Calculated properties

Ba2Ni2O5 (I4_1/amd) by r2SCAN => computed band gap 0.58 eV
ThMnSi3 (I4mm) by PBE => computed band gap 0.00 eV
SiH2Se (Cm) by r2SCAN+D4 => computed band gap 3.75 eV
kesterite Cu2ZnGeS4 (I-4) by HSEsol => computed band gap 2.04 eV [observed: band gap = 2.11 eV (10 K, optical transmission)]
K2MnOF4 (P4/mmm) by r2SCANh => computed band gap 2.97 eV
Sr3NiRhO6 (R-3c) by r2SCAN+U => computed band gap 0.00 eV
Li5PdSb2 (Pn-3m) by r2SCAN => computed band gap 0.00 eV
RbBa2Nb3O10 (P4/mmm) by evGW0 => computed band gap 3.37 eV
Ag2PbGeS4 (Pmn21) by HSE06 => computed band gap 2.39 eV [observed: Ag2PbGeS4 (Ama2): band gap = 1.82 eV (absorption onset)]
CO2 (I-42d) by HSE06 => computed band gap 10.06 eV
Pd5Cl14 (P-1) by HSE06 => computed band gap 1.57 eV
K2S (P6_3/mmc) by HSE06 => computed band gap 3.24 eV
KSiBO4 (P63) by an optimally tuned hybrid => computed band gap 9.37 eV
BeCo(SeO3)2 (P2_1) by r2SCAN+U => computed band gap 3.43 eV
Cu3ScS3 (P-31m) by DD-r2SCANH with spin-orbit coupling => computed band gap 1.94 eV [observed: Cu3ScS3 (trigonal, P-3): band gap = 1.86 eV (thermal gap from conductivity)]
BaSm2PtO5 (P4/mbm) by PBE (remark: 4f levels left out) => computed band gap 2.54 eV